When Lu2BeO4 (Pnma) is calculated with r2SCAN, the heat of formation is -3.57 eV per atom. We ran r2SCAN on Dy2Ru3Ga9 (Cmcm) and found that its heat of formation is -0.59 eV per atom. We ran rev-vdW-DF2 on Os2Si2Th (I4/mmm) and found that its heat of formation is -0.75 eV per atom. We ran r2SCAN on GeK2Te4Zn (I-42m) and found that its heat of formation is -0.72 eV per atom. When CaPbTi2O6 (Amm2) is calculated with r2SCAN, the heat of formation is -2.98 eV per atom. Experimentally, Cu3S4Sb (I-42m) has a formation enthalpy of -200 kJ/mol, or -0.259 eV/atom (298 K, EMF). When famatinite Cu3S4Sb (I-42m) is calculated with r2SCAN, the heat of formation is -0.32 eV per atom. Measurements on ScSb (Fm-3m) find a formation enthalpy of -224 kJ/mol, or -1.161 eV/atom (298 K, direct synthesis calorimetry). When rock salt scandium monoantimonide is calculated with r2SCAN, the heat of formation is -1.12 eV per atom. When Sc2Se4Zn (Fd-3m) is calculated with HSEsol, the heat of formation is -1.64 eV per atom. We ran r2SCAN+U on RaAg2MnV2O8 (P-3) and found that its heat of formation is -2.13 eV per atom. We ran r2SCAN on lithium zirconium nitride (P-3m1) and found that its heat of formation is -1.31 eV per atom. When MnFeSiO4 (Pnma) is calculated with r2SCAN+U, the heat of formation is -2.36 eV per atom. When BaBiPd2 (Pnma) is calculated with r2SCAN, the heat of formation is -0.66 eV per atom. When K2S2Zn (Ibam) is calculated with HSE06, the heat of formation is -1.19 eV per atom. When BaSn3Zn (I4mm) is calculated with r2SCAN, the heat of formation is -0.40 eV per atom. When GeN2Sc3 (C2/m) is calculated with r2SCAN, the heat of formation is -1.48 eV per atom. When DyO4Sb (P-1) is calculated with r2SCAN, the heat of formation is -2.64 eV per atom. When Ca3Ga2P4 (C2/c) is calculated with r2SCAN+rVV10, the heat of formation is -1.05 eV per atom. We ran r2SCAN+rVV10 on HgPm4S2 (P63/mmc) and found that its heat of formation is -1.42 eV per atom. We ran r2SCAN on Sb5Si3Zr4 (P-4m2) and found that its heat of formation is -0.62 eV per atom. We ran r2SCAN on GeSiTi (Cmcm) and found that its heat of formation is -0.47 eV per atom. When YMg3Rh (Cmcm) is calculated with r2SCAN, the heat of formation is -0.16 eV per atom. We ran PBEsol on Ti2NbBi (P42/mmc) and found that its heat of formation is -0.11 eV per atom. We ran r2SCAN+D4 on Pt5Ag7 (P-3m1) and found that its heat of formation is -0.07 eV per atom. We ran r2SCAN+rVV10 on ordered CdSe0.2S0.8 (R3m) and found that its heat of formation is -0.77 eV per atom.